Calculated properties

1. tetragonal SnCoGd10Sb4 in I422, #97: PBE+U unit-cell edge length a 12.06 Å, unit-cell parameter c 6.164 Å
2. Sr2TiBiSe6 in R-3: PBEsol volume 27.2 Å3/atom
3. tetragonal Ta7Ti in P4/mmm, #123, ε_[001] = -1%, uniaxial: r2SCAN average lateral strain 0.384 %
4. cubic PtNb in Pm-3m, #221: PBEsol (remark: without LO-TO splitting) top zone-centre optical mode 36 1/cm
5. trigonal In3CuSc2 in P3m1, #156: AM05 formation energy per atom -0.35 eV/atom
6. orthorhombic CuLi2Au9 in Cmmm, #65: HSE06 (remark: doubtful: it includes the strain energy of another functional's geometry) formation energy per atom -0.19 eV/atom
7. orthorhombic Pt2PdBaO6 in Cmmm, #65, in the SrPdPt2O6 lattice: PBEsol+DMFT maximum dynamically screened moment of a d shell in the paramagnetic state 0.010 μB, largest instantaneous d-shell magnetic moment 0.847 μB
8. orthorhombic Mn2N in Pnnm, #58: MS2 net spin moment 1.56 Bohr magnetons per atom
9. BaCuO2 in P4/nmm: PBEsol (remark: doubtful) formation energy per atom -1.67 eV/atom
10. rhombohedral Ni4Mo in R-3m, #166: EAM (force field) lowest q = 0 optical phonon frequency ν_opt (minus sign if imaginary) 43.48 1/cm
11. orthorhombic TaLaN2O in Fmmm, #69, uniaxial ε_[100] = +3%, ε_⊥ = 0: HSE03 computed band-gap energy 1.25 eV; vs expt.: unstrained TaLaN2O (C2/m): band gap = 1.99 eV (powder, diffuse reflectance)
12. cubic Laves phase Os2La: MACE-MPA-0 (machine-learned potential) K_0 180 GPa
13. tetragonal AuBaGe3 in I4mm, #107: LAK (remark: doubtful: it includes the strain energy of another functional's geometry) formation energy per atom -0.34 eV/atom
14. MgNi2Si2 in Cmcm: PBEsol+DMFT maximum dynamically screened moment of a d shell in the paramagnetic state 0.021 μB, largest instantaneous d-shell magnetic moment 0.934 μB, quasiparticle mass renormalization 1.103
15. rhombohedral AlNiAg2Sc4 in R-3m, #166: PBEsol K_0 95 GPa
16. monoclinic ZnSnPb2S4 in Pm, #6, at 2 GPa: PBEsol volume 25.1 Å3/atom